DFT results

## Ba$_2$AgSb (space group Fm$\bar{3}$m, no. 225)
r2SCAN+rVV10 results
incompressibility: 33 GPa

## Li3YMn2Zr2N6 (space group #156)
r2SCAN meta-GGA results
incompressibility: 141 GPa

## NiBO$_2$ (space group I$\bar{4}$2d, no. 122)
r2SCAN+U results
incompressibility: 225 GPa

## boron arsenate (space group Cc, no. 9)
r2SCAN+rVV10 results
incompressibility: 66 GPa
observed: BAsO4 (I-4): bulk modulus 49 GPa (powder, high-pressure X-ray diffraction)

## cubic perovskite BaNbO$_3$
r2SCAN meta-GGA results
incompressibility: 185 GPa

## magnesium selenide (space group F$\bar{4}$3m, no. 216)
r2SCAN+rVV10 results
incompressibility: 35 GPa
observed: MgSe (Fm-3m): bulk modulus 62.8 GPa (powder, energy-dispersive X-ray diffraction under pressure)

## Sr4HfTiO8 (space group P4/mbm)
r2SCAN meta-GGA results
incompressibility: 130 GPa

## Co2FeOsO6 (space group R3)
r2SCAN+U results
incompressibility: 192 GPa

## La$_4$Cu$_4$O$_9$ (space group Pmm2, no. 25)
r2SCAN+U results
incompressibility: 107 GPa

## V$_3$GeH (space group P4$_2$/mmc, no. 131)
r2SCAN meta-GGA results
incompressibility: 196 GPa

## vanadium triiodide (space group P4$_2$/m, no. 84)
r2SCAN+U+rVV10 results
incompressibility: 13 GPa

## CuBeO$_2$ (space group P4$_1$2$_1$2, no. 92)
r2SCAN+U results
incompressibility: 165 GPa

## TiMnH (space group Pmma, no. 51)
r2SCAN meta-GGA results
incompressibility: 107 GPa

## V9InSn2 (space group P-3c1)
r2SCAN meta-GGA results
incompressibility: 114 GPa

## Sr$_3$MnO$_4$ (space group Pca2$_1$, no. 29)
r2SCAN meta-GGA results
incompressibility: 90 GPa

## AlMoO$_3$ (space group P6$_3$/mmc, no. 194)
r2SCAN+U results
incompressibility: 217 GPa